Calculated properties

With LDA, we obtain for CdI2-type hafnium ditelluride (uniaxial strain ε = +0.8% along [11-20]) a density of states within about 0.2 eV of the Fermi level of 0.283 states/eV per atom, a mean Fermi velocity of 4.186 10⁵ m/s, an energy relative to the unstrained cell of 0.427 meV/atom and a uniaxial stress, positive in tension of 0.632 GPa.
Calculations on TiMo2Al2 (P4/mbm) (-3.6% biaxial strain in the (110) plane) with PET-OMat-S (machine-learned potential) yield a volume of 14.9 Å³/atom.
Calculations on Bi2RuTiO6 (C2/m, no. 12) (pressure: 4 GPa) with WC yield a density of states within about 0.2 eV of the Fermi level of 0.337 states/eV per atom.
Calculations on Mg2SbP3 (Cmc2_1, no. 36) with PET-OMat-S+D3(BJ) (machine-learned potential) yield a formation energy of -0.19 eV/atom.
Calculations on Pt5Ni3 (I-4m2, no. 119) with r²SCAN yield a net magnetic moment of 0.58 μB/atom.
With PBEsol, we obtain for PtNi (Pmmn, no. 59) (uniaxial strain ε = -1% along [001]) a net magnetic moment of 0.54 μB/atom. As measured, unstrained PtNi (disordered, Fm-3m) has a saturation moment per atom of 0.25 μB (disordered, vibrating sample magnetometer).
With SevenNet-l3i5 (machine-learned potential), we obtain for Ag2CaSnO4 (P2/m) a volume of 14.3 Å³/atom.
With SevenNet-l3i5 (machine-learned potential), we obtain for Re5Si (Cmmm, no. 65) a formation energy of 0.10 eV/atom.
With PBEsol, we obtain for Ti4Mo3 (R-3m, no. 166) a density of states within about 0.2 eV of the Fermi level of 1.662 states/eV per atom, a shear modulus (Hill average) of 40.46 GPa, a Young's modulus (Hill average) of 112.7 GPa, an elastic constant C11 of 233.0 GPa, an elastic constant C12 of 161.5 GPa and an elastic constant C13 of 147.3 GPa.
With r²SCAN, we obtain for MnAl2TiO6 (R3, no. 146) (remark: not the ground state) a formation energy of -3.01 eV/atom.
Calculations on C18H10Cl2Sb2O4 (P21/c) with r2SCAN+rVV10 (remark: doubtful: it includes the strain energy of another functional's geometry) yield a formation energy of -0.12 eV/atom.
With LDA, we obtain for BaYMn4P4 (P4/mmm, no. 123) (remark: doubtful) a formation energy of -0.96 eV/atom.
With HSEsol, we obtain for Co2PdSe4 (P1, no. 1) (atomic ordering with P1 symmetry) a density of states within about 0.4 eV of the Fermi level of 0.280 states/eV per atom.
With HSE06, we obtain for CaMgPH (R-3m, no. 166) (biaxial ε∥ = -1%, (0001) plane) a calculated smallest direct gap of 3.146 eV, a hole mass (harmonic mean over directions) of 0.410 m_e, an energy relative to the unstrained cell of 1.689 meV/atom and a mean in-plane stress, positive in tension of -1.392 GPa.
Calculations on Hf2Br5Cl (Amm2, no. 38) with r2SCAN+D3(BJ) yield a volume of 30.0 Å³/atom.
With r²SCAN, we obtain for Zr2Ti2Ru3N7 (R3m, no. 160) a volume of 10.4 Å³/atom.
With r²SCAN, we obtain for Zr3Mo13 (Amm2, no. 38) (in the unit cell of V3Mo13) a mean distance to the nearest neighbour of 2.663 Å and a mean distance from the Zr site to its first shell of neighbours of 2.799 Å.
With PBEsol, we obtain for SrPb2SnTe3S (Pm) (-1% uniaxial strain along [100]) (remark: doubtful) a hole mass (harmonic mean over directions) of 0.119 m_e.
With PET-OMat-S (machine-learned potential), we obtain for Hf2InSi2 (Immm) a shear modulus (Hill average) of 53.40 GPa, a Young's modulus (Hill average) of 138.9 GPa, a Poisson's ratio (Hill average) of 0.300, a longitudinal speed of sound in a polycrystal of 4.444 km/s, a transverse speed of sound in a polycrystal of 2.375 km/s and an elastic Debye temperature of 298.5 K.
With r2SCAN+D3(BJ), we obtain for InGaS3 (Cmc2_1, no. 36) (ε_biax = +2.4% in the (010) plane, all other strains zero) a hole mass (harmonic mean over directions) of 0.872 m_e, an energy relative to the unstrained cell of 11.34 meV/atom and a mean in-plane stress, positive in tension of 3.358 GPa.
Calculations on SrCu3InS4 (Ama2) with r²SCAN yield a lattice constant a of 10.43 Å, a lattice constant b of 10.54 Å, a lattice constant c of 6.620 Å, a density of 4.758 g/cm³ and a mean distance to the nearest neighbour of 2.395 Å.
Calculations on CsAgCdS2 (P2/c) with LDA yield a mean electron effective mass of 0.30 m_e.
With CHGNet 0.3.0 (machine-learned potential), we obtain for delta-tungsten mononitride (P-6m2, no. 187) a volume of 10.4 Å³/atom. When WN (P-6m2) is measured, the volume is 10.23 Å³/atom (diffraction).
With PBEsol, we obtain for fct CoPt (biaxial ε∥ = -1.5%, (001) plane) a volume of 12.7 Å³/atom. Experiment gives unstrained CoPt (P4/mmm) a volume of 13.34 Å³/atom (diffraction).
Calculations on Pb2KCuS2F2 (P-4m2, no. 115) with SevenNet-0 (machine-learned potential) (remark: without LO-TO splitting) yield a highest zone-center phonon frequency of 288 cm-1.
With r²SCAN, we obtain for Ir3Si2 (P-3m1, no. 164) (biaxial ε∥ = -2%, (0001) plane) a volume of 14.0 Å³/atom.
Calculations on Ge2ZrSnO6 (P4/mmm, no. 123) with MS1 yield an onset of strong absorption (10 per μm) of 2.856 eV, a reflectance at 589 nm of 26.65 %, a refractive index at 589 nm of 3.134, an extinction coefficient at 589 nm of 0.035, a refractive index at 193 nm of 1.445 and an extinction coefficient at 193 nm of 1.157.
With LDA, we obtain for Co2Ga2Ge (P-3m1, no. 164) (biaxial ε∥ = -1%, (0001) plane) a calculated band gap of 0.00 eV.
Calculations on HfTiAg (P4/nmm, no. 129) with PBEsol yield a calculated band gap of 0.00 eV.
With DD-r2SCANH, we obtain for Rb2MoOCl5 (I4mm) (+2% biaxial strain in the (110) plane) a net magnetic moment of 0.11 μB/atom.
With r²SCAN, we obtain for AgBGeS4 (I-4, no. 82) an onset of strong absorption (10 per μm) of 2.535 eV, a reflectance at 589 nm of 25.26 %, a refractive index at 589 nm of 3.021, an extinction coefficient at 589 nm of 0.000, a refractive index at 193 nm of 2.475 and an extinction coefficient at 193 nm of 1.748.
With PET-OMat-S (machine-learned potential), we obtain for YCo2P2 (I4/mmm, no. 139) a bulk modulus of 151 GPa.